Simulation summary

formula; symmetry; case; theory; remark; result; experimental value
GeSi₄C; Imm2; (0 1 0) slab, 5.5 Å film; DFT-r2SCAN; doubtful: it includes the strain energy of another functional's geometry; γ_surf 1.53 J/m²; -
ε-Ti₂N; P4₂/mnm; (0 0 1) slab, 7.6 Å film; DFT-PBE; -; E_vac − EF 3.17 eV; -
ScAlSb₂ (scandium aluminum antimonide); R3m; (112̄0) slab, 6.7 Å film; SCAN; doubtful: it includes the strain energy of another functional's geometry; γ_surf 0.68 J/m²; -
CsInO₂ (cesium indium oxide); P6₃/mmc; (112̄0) slab, 8.5 Å film; LAK; -; ionisation energy 3.65 eV; -
PdPtSe₂S₂; P2₁/c; (0 0 1) slab, 11.2 Å film; HSE06@PBE; -; calculated Eg 0.45 eV; -
SnGe₅Si₂; P3m1; neutral germanium vacancy defect (v_{Ge}) (next to 3 Si and 1 Sn), 32-atom cell, from the pure elements; PET-OMat-S (machine-learned potential); -; defect formation energy 1.33 eV; -
C; Fd-3m; B substituting for C, 1 in 54; BLYP; doubtful: it includes the strain energy of another functional's geometry; ΔE_sub 0.94 eV; -
Ti₄NbN₅ (titanium niobium nitride); C2/m; neutral nitrogen vacancy defect (v_{N}) (next to 2 Nb and 4 Ti), 30-atom cell; DFT-PBE; -; average DOS within approximately ±0.4 eV of the Fermi level 0.453 states/eV per atom; -
Ga3AlO6; R3; Hg substituting for Ga (site 1 of 3), 1 in 12; DFT-HSE06; -; "calculated maximum bandgap in the neighbourhood of the Fermi energy 3.454 eV; calculated E_LUMO − E_HOMO 0.000 eV; total spin magnetic moment of the cell 1 μ_B; maximum site-projected spin moment 0.183 μ_B"; Al0.5Ga1.5O3 (alloy, monoclinic beta, C2/m): band gap 5.15 eV (film, XPS energy loss onset)
Cd₂HgF₆ (cadmium mercury fluoride); Immm; (1 0 0) slab, 7.7 Å film; PBE+D3; doubtful: it includes the strain energy of another functional's geometry; γ_surf 0.83 J/m²; -
HfTiN (hafnium titanium nitride); Cmmm; neutral nitrogen vacancy defect (v_{N}) (next to 4 Hf and 2 Ti), 24-atom cell; DFT-PBE; -; "average outward displacement of the defect's nearest neighbors 0.025 Å; largest host-atom relaxation distance 0.053 Å"; -
CsRbCl2; P4/mmm; (110) surface, 6.7 Å film; DFT-PBEsol; -; ionisation energy 5.75 eV; -
PdNi; R-3m; (11-20) surface, 4.0 Å film; DFT-PBEsol; -; "average DOS within approximately ±0.2 eV of the Fermi level 1.842 states/eV per atom; spin polarization around the Fermi energy -74.87 %; maximum site-projected spin moment 0.955 μ_B"; -
intermetallic PdNi₅; -; (100)-oriented film, about 8 Å thick ({110} on the underlying cubic axes), with Mn for the outermost Ni; DFT-PBEsol; -; E_vac − EF 3.84 eV; -
VTiP₂S₆; C2; -; DFT (LDA); doubtful; "average DOS within approximately ±0.2 eV of the Fermi level 0.314 states/eV per atom; spin polarization around the Fermi energy -94.71 %; maximum site-projected spin moment 2.055 μ_B"; -
MoN (molybdenum nitride); P6₃/mmc; (101̄0) slab, 7.4 Å film; MACE-MPA-0 (machine-learned potential); -; γ_surf 1.71 J/m²; -
Ta2W2CN; P2/m; neutral Ta interstitial, 24-atom cell, from the pure elements; MACE-MPA-0 (machine-learned potential); -; defect formation energy 7.04 eV; -
intermetallic Mo₂WSn₆; C222; -; DFT-r2SCAN; doubtful: the gap is so narrow that the bands may be inverted; reciprocal of the direction-averaged inverse hole effective mass 0.669 m₀; -
beta-FeB; Pnma; (0 0 1) slab, 6.0 Å film; DFT-PBE; -; "average DOS within approximately ±0.2 eV of the Fermi level 0.620 states/eV per atom; spin polarization around the Fermi energy -35.61 %; maximum site-projected spin moment 2.035 μ_B"; -
Li2TaNbO6; R3; neutral Ta vacancy, 40-atom cell, from the pure elements; RPBE; doubtful: it includes the strain energy of another functional's geometry; defect formation energy 16.87 eV; -
intermetallic LaAu; Cmcm; (0 1 0) slab, 17.0 Å film; DFT-PBEsol; -; average DOS within approximately ±0.2 eV of the Fermi level 0.925 states/eV per atom; -
Ga₄AlAs₅ (gallium aluminum arsenide); Imm2; (1 0 0) slab, 4.0 Å film; DFT-PBE; -; E_vac − E_CBM 3.62 eV; -
L12 Ag3Au; Pm-3m; -; DFT-PBEsol; -; "density 12.97 g/cm³; average nearest-neighbor distance 2.867 Å; a-axis length 4.055 Å; mean bond length at the Ag site for 12-fold coordination 2.867 Å; mean bond length at the Au site for 12-fold coordination 2.867 Å"; -
MoSTe; R3m; 2D sheet, 1 layer; PBE+D3(BJ); -; calculated minimum direct energy gap 1.518 eV; -
GeSnO₄; P2₁/c; (0 0 1) slab, 10.3 Å film; SevenNet-l3i5+D3(BJ) (machine-learned potential); -; γ_surf 1.54 J/m²; -
CdZn₅S₂Se₄; R3; -; MACE-MPA-0 (machine-learned potential); -; bulk modulus K 56 GPa; -
RbCs₃Br₂I₂; I4mm; -; revPBE; -; "reciprocal of the direction-averaged inverse hole effective mass 1.647 m₀; ΔH_mix relative to Cs₂BrI (P4/mmm) and Rb₂BrI (P4/mmm) 3.245 meV atom⁻¹"; -
rhombohedral MoS₂; -; 2D sheet, 2 layers; DFT-PBEsol; doubtful; E_vac − E_CBM 4.40 eV; MoS2 (P63/mmc): electron affinity 4 eV
BiSbTe3; R3m; sheet, 1 layer; PBE+D3(BJ); -; "average nearest-neighbor distance 3.051 Å; thickness between the outermost atoms 7.493 Å; a-axis length 4.294 Å"; -
KNbO₃ (potassium niobium oxide); P4mm; -; DFT-r2SCAN; -; "a-axis length 3.975 Å; c lattice constant 4.107 Å"; a = 3.997 Å (tetragonal perovskite)
strontianite (SrCO₃); -; (0 0 1) slab, 12.6 Å film; PBEsol+D3(BJ); -; ionisation energy 4.08 eV; -
PbHgS2; R3m; -; r²SCAN+rVV10; -; heat of formation -0.38 eV atom⁻¹; -